Calculations on cubic GaP with PET-OMat-S (machine-learned potential) yield a bulk modulus K of 75 GPa. Experiment gives GaP (F-43m) a bulk modulus of 88.7 GPa.